We ran HSE06 hybrid DFT on Ag<sub>4</sub>LiI<sub>5</sub> (#166) and found that its computed band gap is 2.21 eV.

When zinc-blende ZnS (F-43m) (-3% uniaxial strain along [001]) is calculated with DFT (PBEsol), the cell volume per atom is 19.0 Å^3/atom. In experiments on unstrained ZnS (F-43m), the volume is 19.78 Å³/atom (diffraction).